{"formula": "SrZnMnF7", "sg": "C2, #5", "xc": "PBE+U", "a [Å]": 10.55, "b [Å]": 9.465, "lattice parameter c [Å]": 5.855, "conventional unit-cell parameter β [degrees]": 114.7}
{"formula": "Sr2PbO4", "sg": "Pbam, #55", "xc": "DFT-PBEsol", "a [Å]": 6.151, "b [Å]": 10.09, "lattice parameter c [Å]": 3.508, "mass density [g cm⁻³]": 6.812, "average nearest-neighbor distance [Å]": 2.285, "distance from lead to the closest atom in its first coordination shell [Å]": 2.128, "experiment": "a = 6.155, b = 10.06, c = 3.498 Å (diffraction, on the paper's own axes)"}